compound; symmetry; case; theory; remark; result; experimental value
SrAgVTe3; P21/m; -; DFT (PBEsol); without LO-TO splitting; highest Γ-point phonon frequency 207 1/cm; -
Sn5SSe4; I4/mmm; (110) surface, 11.8 Å film; DFT-LDA; -; electron affinity 3.81 eV; -
In2Al4N5As; P3m1; Cd substituting for In (site 1 of 2), 1 in 6; optB86b-vdW; -; computed E_LUMO − E_HOMO 0.000 eV; -
2H-GaS; -; Cr-for-Ga substitution (Cr_Ga), 1 in 16; DFT-LDA; -; "total spin moment per cell 3 μ_B; maximum local spin moment 2.637 μ_B"; -
BaPt₄Al₄; I4/m; (101) facet, 8.2 Å film; r²SCAN+SOC; doubtful; DOS within ~0.2 eV of E_F 0.417 states/eV per atom; -
Co₃Ni₃Cu; R3m; -; SevenNet-0 (machine-learned potential); -; "Hill shear modulus 56.16 GPa; Young's modulus E in the Hill approximation 152.7 GPa; elastic stiffness constant C11 286.9 GPa; elastic stiffness constant C12 149.0 GPa; elastic stiffness constant C13 120.2 GPa; elastic stiffness constant C33 283.3 GPa"; -
Ru₄Rh₃Ni; P6̄m2; -; MACE-MPA-0 (machine-learned potential); -; "elastic stiffness constant C44 125.1 GPa; Poisson's ratio ν_H in the Hill approximation 0.277; longitudinal sound velocity v_l (polycrystalline) 6.589 km/s; transverse sound velocity v_t of the polycrystalline aggregate 3.658 km/s; Θ_D (elastic) 507.5 K"; -
MgPd₂In; P4/mmm; -; r2SCAN meta-GGA; -; volume 16.6 Å³/atom; -
VPt₃; P2₁/m; (100) facet, 9.4 Å film; DFT (PBEsol); -; surface energy per unit area 2.15 J/m^2; -
KCaBrI₂; P2₁/m; (100) facet, 17.5 Å film; HISS+SOC; doubtful: it includes the strain energy of another functional's geometry; surface energy per unit area 0.15 J/m^2; -
WRhNi₆; I4/mmm; (100) facet, 5.5 Å film; r2SCAN meta-GGA; -; "DOS within ~0.2 eV of E_F 1.196 states/eV per atom; spin polarization P close to the Fermi level -39.65 %; maximum local spin moment 0.688 μ_B"; -
Ta5MoPt10; Immm; -; PET-OMAD-S (machine-learned potential); -; B_0 256 GPa; -
ThCr2Si2-type BaRh₂As₂; -; (101) facet, 7.7 Å film; r2SCAN meta-GGA; -; DOS within ~0.2 eV of E_F 0.281 states/eV per atom; -
tetragonal Cu₃AsS₄; -; C-for-S substitution (C_S), 1 in 16; DFT (PBEsol); -; substitution energy E_sub 3.35 eV; -
Cr3Si-type Nb₃Pt; -; Zn-for-Nb substitution (Zn_Nb), 1 in 24; DFT (PBEsol); -; DOS within ~0.4 eV of E_F 0.962 states/eV per atom; -
scheelite-type SrWO₄; -; Hf-for-W substitution (Hf_W), 12.5% Hf; r²SCAN+rVV10; -; "computed largest spacing between adjacent energy levels near the Fermi level 4.125 eV; computed E_LUMO − E_HOMO 0.000 eV"; -
ordered HfPtS₁.₅Se₂.₅; Cm; -; sX-LDA; -; "computed minimum direct band gap 0.821 eV; harmonic mean of the directional hole effective masses 0.584 m0"; -
BaMgH4; Cmcm; (110) surface, 7.9 Å film; PET-OMAD-S (machine-learned potential); -; surface energy per unit area 0.57 J/m^2; -
FrBe₂BO₃F₂; R32; Br-for-O substitution (Br_O), 1 in 12; r²SCAN+D3(BJ)-ATM; -; "computed largest spacing between adjacent energy levels near the Fermi level 5.794 eV; computed E_LUMO − E_HOMO 0.000 eV"; -
Zr₃RuO; -; film, in (110) orientation,, about 9 Å thick (on the ordered crystal's own axes), with Sn for the outermost Zr; HSE06 hybrid DFT; -; E_vac − E_F 4.31 eV; -
CaNiN; P4₂/mmc; Cu-for-Ni substitution (Cu_Ni), 1 in 8; HSE06 hybrid DFT; doubtful: it includes the strain energy of another functional's geometry; substitution energy E_sub -2.65 eV; -
ordered AgAlSe₁.₅Te₀.₅; C2; -; PET-OMat-S (machine-learned potential); -; E_form -0.55 eV per atom; -
Pb3SnS4; Pmm2; neutral Pb-on-S antisite (site 2 of 3), 32-atom cell, from the pure elements; PET-OMAD-S (machine-learned potential); -; E_form 2.28 eV; -
wurtzite CdTe; P63mc; (10-10) surface, 15.8 Å film; PBE0@PBE; -; electron affinity 3.63 eV; CdTe (F-43m): electron affinity 4.28 eV
ordered MoS₀.₂₅Se₀.₅Te₁.₂₅; P3m1; neutral F interstitial defect (Fᵢ), 36-atom cell, from the pure elements; DFT-LDA; doubtful: it includes the strain energy of another functional's geometry; E_form -1.41 eV; -
TiGe3O8; Pmmm; Sb substituting for Ge (site 2 of 3), 1 in 9; optB86b-vdW; doubtful; "total spin moment per cell 0.001 μ_B; maximum local spin moment 0.000 μ_B"; -
Sr2Pb; Pnma; (001) surface, 15.1 Å film; DFT (PBEsol); -; surface energy per unit area 0.56 J/m^2; -
PdSnTe₄; P2₁/c; -; r2SCAN meta-GGA; doubtful: it includes the strain energy of another functional's geometry; E_form -0.16 eV per atom; -
Tl₃OAt; P6₃/mmc; neutral H interstitial defect (Hᵢ), 30-atom cell, from the pure elements; r²SCAN+D3(BJ)-ATM; doubtful: it includes the strain energy of another functional's geometry; E_form 2.00 eV; -
Pt₅ZnAs; P4/mmm; P-for-As substitution (P_As), 1 in 4; optB88-vdW; -; DOS within ~0.4 eV of E_F 0.469 states/eV per atom; -
BaMnN₃; Cmcm; (100) facet, 6.2 Å film; r2SCAN meta-GGA; doubtful: the cells may differ in a second way, such as a distortion that only some of them made, so their differences needn't come from the stated change; "DOS within ~0.2 eV of E_F 0.245 states/eV per atom; spin polarization P close to the Fermi level 26.20 %; maximum local spin moment 2.772 μ_B"; -
NbWMoSe₆; Cm; 2D sheet, 1 layer; OFR2; -; E_vac − E_F 5.32 eV; -